Simulation summary

crystal & space group & system & theory & remark & result & experiment \\
\hline
Sc2GaN3 & P-3m1 & on the lattice of Sc2AlN3 & PBEsol & - & lowest optical phonon at the zone centre (negative if imaginary) 129.7 cm⁻¹ & - \\
InGaAl2Sb4 & P3m1 & P3m1 order with 20% unlike pairs & PBEsol & - & volume 30 Å³/atom & - \\
NiSi & Pmmn & - & PBEsol & - & lattice constant a 2.956 Å; lattice constant b 3.272 Å; lattice constant c 4.676 Å; density 6.372 g/cm³; mean distance to the nearest neighbour 2.333 Å; shortest distance from Si to its first shell of neighbours 2.333 Å & a = 3.021 Å (synchrotron powder XRD, on the paper's own axes); NiSi (orthorhombic, Pnma): density 5.97 g/cm³ (calculated from X-ray lattice constants) \\
La2RuAlO6 & P4/mmm & at 9 GPa & PBEsol & - & net moment 0.0 μB/atom & - \\
Mo2S3Se & P3m1 & - & rev-vdW-DF2 & - & volume 19 Å³/atom & - \\
Li3SbTe4 & P-43m & - & PBE & - & bulk modulus 6 GPa & - \\
LiZnPSe4 & I-4 & - & mBJ & - & mean electron mass 1.10 m_e & - \\
PbSnHfTiO6 & F-43m & - & TASK & - & calculated smallest direct gap 3.103 eV & - \\
Ag3Sb & Pm-3m & at 15 GPa & PBEsol & - & density of states within about 0.2 eV of the Fermi level 0.268 states/eV per atom & - \\
Hf2Ni2Sn & P4/mbm & +0.75% uniaxial strain along [100] & PBE & - & density of states within about 0.2 eV of the Fermi level 0.433 states/eV per atom; energy relative to the unstrained cell 0.428 meV/atom; uniaxial stress, positive in tension 1.078 GPa & - \\
TaZr3N4 & R-3m & - & PET-OMat-S (machine-learned potential) & - & shear modulus (Hill average) 120.9 GPa; Young's modulus (Hill average) 313.8 GPa; elastic constant C11 409.4 GPa; elastic constant C12 166.7 GPa; elastic constant C13 199.9 GPa; elastic constant C33 372.4 GPa & - \\
Ga2AsN3 & R3 & - & PET-MAD-S 1.6 (machine-learned potential) & without LO-TO splitting & top optical phonon 653 cm-1 & - \\
MgZnO2 & Cm & - & PBE & - & calculated band gap 1.7 eV & Mg0.5Zn0.5O (alloy): band gap 4.5 eV (film, metastable solid solution) \\
ThGa2 & P6/mmm & -0.75% biaxial strain in the (0001) plane & PBEsol & - & lattice constant a 4.188 Å; lattice constant c 4.224 Å; density 9.613 g/cm³; mean distance to the nearest neighbour 2.682 Å; shortest distance from Ga to its first shell of neighbours 2.418 Å; longest distance from Ga to its first shell of neighbours 2.418 Å & unstrained ThGa2 (P6/mmm): a = 4.249, c = 4.253 Å (diffraction) \\
V3B4 & Immm & -2% biaxial strain in the (010) plane & r2SCAN & - & calculated band gap 0.0 eV & - \\
anatase-type ZrO2 & - & - & LDA & doubtful: it includes the strain energy of another functional's geometry & energy relative to the C2/m structure -49.63 meV/atom & - \\
TiSiO4 & P2 & -1.5% biaxial strain in the (001) plane, other dimensions held & r2SCAN & doubtful & hole mass (harmonic mean over directions) 2.385 m_e & - \\
SnSiO4 & P63mc & - & r2SCAN+rVV10 & doubtful & hole mass (harmonic mean over directions) 2.819 m_e & - \\
1T-HfS2 & - & +2.4% biaxial strain in the (0001) plane & HSE06@PBE & - & calculated band gap 1.9 eV & unstrained HfS2 (P-3m1): band gap 1.9 eV \\
Ga4N2PAs & P3m1 & +1.5% uniaxial strain along [0001] & PBE & - & lattice constant a 3.585 Å; lattice constant c 12.10 Å; density 5.091 g/cm³; mean distance to the nearest neighbour 2.139 Å; shortest distance from N to its first shell of neighbours 1.987 Å; longest distance from N to its first shell of neighbours 2.143 Å & - \\
MgCuO2 & P4/mmm & - & vdW-DF-cx & - & lowest optical phonon at the zone centre (negative if imaginary) -198.0 cm⁻¹ & - \\
Ge5Si & P-3m1 & - & PET-OMAD-S (machine-learned potential) & - & volume 22 Å³/atom & - \\
TaSbSe5 & I4mm & - & MACE-MPA-0 (machine-learned potential) & - & volume 47 Å³/atom & - \\
Sn5Ge3O8 & Cm & at 1 GPa & rev-vdW-DF2 & - & volume 16 Å³/atom & - \\
Ta2NbN3 & P-6 & - & PET-OMAD-S (machine-learned potential) & - & energy of formation -1.3 eV/atom & - \\
TaRe2Mo2P5 & Amm2 & at 7.5 GPa & LDA & - & calculated band gap 0.0 eV & - \\
Ta2MoOs & Fm-3m & - & PET-OMat-S (machine-learned potential) & - & bulk modulus 257 GPa & - \\
BaSnN2C2S2Cl2 & Pm & -1.6% biaxial strain in the (001) plane & HSE06@PBE & doubtful: the step to a band edge, which was taken from another method's bands, may not hold here & calculated band gap 3.3 eV & - \\
Mg2ZnO3 & P3m1 & -1.6% biaxial strain in the (0001) plane & mBJ & - & mean electron mass 0.46 m_e & - \\
MgLaLuO4 & I4mm & at 3 GPa & PBEsol & - & lattice constant a 3.781 Å; lattice constant c 11.91 Å; density 7.842 g/cm³; mean distance to the nearest neighbour 2.037 Å; shortest distance from O to its first shell of neighbours 1.891 Å; longest distance from O to its first shell of neighbours 2.260 Å & - \\
BaPbSn2O6 & P4/mmm & P4/mmm order with 33% unlike pairs & PBE & - & volume 14 Å³/atom & - \\
rutile TiO2 & P42/mnm & - & GW (G0W0@PBE) & - & calculated smallest direct gap 3.263 eV & smallest direct gap 3.2 eV (rutile) \\